A (11-20) thin film of PdAu intermetallic (approx. thickness: 8 Å, orientation: {110} (parent cubic basis), substitution: Pt for outermost Pd) was studied in PBEsol, where its DOS within ~0.2 eV of E_F equals 1.089 states/eV per atom.
Within PBE, a neutral oxygen vacancy (V_O) (next to 2 Ge and 1 Ti) in TiGeO₄ in #65 (pure-element reservoirs, 24-atom supercell) is found to have a ΔE_f of 4.00 eV.
Within PBE, a (010) slab of HfZr₂Ni₃Al₃ intermetallic in #38 (5.9-Å-thick slab) is found to have a mean nearest-neighbour (NN) spacing of 2.544 Å, a slab thickness between the outermost nuclei of 4.518 Å and a shortest interatomic distance of 2.441 Å.
Within PBEsol, ThCd2 in P6/mmm is found to have a DOS within ~0.2 eV of E_F of 0.803 states/eV per atom and a ⟨v_F⟩ of 4.615 10⁵ m/s.
GeSiO₄(001) in #14 (9.4-Å-thick slab) was studied in SCAN, where its calculated E_gap equals 3.15 eV.
A nitrogen-for-oxygen substitution (N_O) (next to 2 Ir and 1 Ru) in ruthenium iridium oxide (RuIrO₄) in #65 (biaxial ε_∥ = -1.5% on (100) ≡ {110}_tet, doping level 1/16) was studied in LDA, where its DOS within ~0.4 eV of E_F equals 0.490 states/eV per atom.
Within PBEsol+D3(BJ), a two-dimensional crystal of magnesium mercury bromide (MgHgBr₄) is found to have an ionisation energy of 6.90 eV.
Within rSCAN, cubic Li₂S(110) (10.1-Å-thick slab) is found to have a conduction band minimum below the vacuum level of 1.85 eV.
Within PBEsol, Al₂Ga₂P₃As in #38 is found to have a bulk modulus B of 82 GPa.
B1 ScSe(001) (16.2-Å-thick slab) was studied in PBEsol, where its DOS within ~0.2 eV of E_F equals 0.645 states/eV per atom.
Within LDA, a sheet of ZrSnS2Se2 in Pm (1 layer) is found to have a DOS within ~0.2 eV of E_F of 0.194 states/eV per atom.
Within PET-OMAD-S (machine-learned potential), tantalum niobium carbide (Ta₄NbC₅) in #166 is found to have a Hill-averaged shear modulus G_H of 151.7 GPa, a polycrystalline Young's modulus (Hill) of 389.3 GPa, a c11 of 493.6 GPa, a c12 of 179.5 GPa, a c13 of 228.2 GPa and a c33 of 438.1 GPa.
Within optB86b-vdW, Cd₃S₂Se(010) in #44 (6.3-Å-thick slab) is found to have a conduction band minimum below the vacuum level of 4.35 eV.
Within PBEsol, GaAl₂B₅N₈ in #6 is found to have an effective mass of electrons of 0.52 m_e.
Within PBE, a neutral titanium-on-aluminum antisite (Ti_Al) in TiNi₆Al intermetallic in #123 (pure-element reservoirs, 32-atom supercell) is found to have a ΔE_f of -0.09 eV.
A two-dimensional crystal of MoSeTe in #186 (N = 2 layers) was studied in PBE+D3(BJ), where its energy of cleavage equals 0.66 J/m².
A neutral silicon vacancy (V_Si) (site 2 of 7) in W₃MoGeSi₇ in #6 (periodic cell with 24 atoms) was studied in r2SCAN, where its average outward movement of the atoms coordinating the defect site equals -0.024 Å and its maximum atomic displacement in the host lattice equals 0.153 Å.
NaLi3Cl4 in Pm-3m was studied in PBE, where its mean atomic volume equals 18.9 Å³ per atom.
cotunnite-type CaH₂(010) (3.5-Å-thick slab) was studied in PBEsol, where its conduction band minimum below the vacuum level equals 1.87 eV.
A two-dimensional crystal of indium telluride (InTe) in #187 (N = 3 layers) was studied in LDA, where its effective mass of electrons equals 0.10 m_e.
The (110) surface of Li9Al4 in P-1 (4.3 Å film) was studied in PBE, where its surface formation energy equals 0.76 J/m².
Experimentally, bulk PbS0.5Se0.5 (alloy, Fm-3m) has a band gap of 0.33 eV (300 K). Within r2SCAN, Pb₂SSe(11-20) in #166 (4.3-Å-thick slab) is found to have a calculated min. direct gap of 2.089 eV.
Within PBE+D3(BJ), a sheet of VS2 in P-3m1 (1 layer) is found to have a workfunction of 5.44 eV.
Co₃Ir intermetallic in #221 was studied in PBEsol, where its mean atomic volume equals 11.2 Å³ per atom.
A neutral N vacancy (site 4 of 4) in GeSi2N4 in Cc (28-atom cell, from the pure elements) was studied in SevenNet-l3i5 (machine-learned potential), where its ΔE_f equals 5.15 eV.
Within PBEsol, a (100) slab of barium zirconium sulfide (Ba₂ZrS₄) in #139 (12.3-Å-thick slab) is found to have a surface formation energy of 0.49 J/m².
Experiment gives bulk SiO2 (phase not stated) a band gap of 8.8 eV (approximate value). Within MS2, a (001) slab of keatite (SiO₂) in #96 (9.1-Å-thick slab) is found to have a calculated E_gap of 3.58 eV.
Within LAK, the (010) surface of marcasite-type OsP2 in Pnnm (11.8 Å film) is found to have a conduction band minimum below the vacuum level of 4.78 eV.
A neutral cesium vacancy (V_Cs) (site 4 of 4) in Cs₄WSeO₆ in #143 (pure-element reservoirs, 36-atom supercell) was studied in LDA, where its ΔE_f equals 3.30 eV.
lead cadmium telluride (PbCdTe₂) in #166 was studied in MACE-MPA-0 (machine-learned potential) (remark: without LO-TO splitting), where its highest phonon wavenumber at q = 0 (without LO–TO splitting) equals 104 cm^-1.
Within PBEsol+D3, the (11-20) surface of GaAlN2 in P3m1 (4.7 Å film) is found to have a conduction band minimum below the vacuum level of 3.83 eV.
PdNi intermetallic in #166 was studied in PBEsol, where its DOS within ~0.2 eV of E_F equals 1.542 states/eV per atom, its ⟨v_F⟩ equals 3.009 10⁵ m/s, its DOS spin polarization near E_F equals -75.27 % and its maximum atom-resolved spin moment equals 0.798 Bohr magnetons.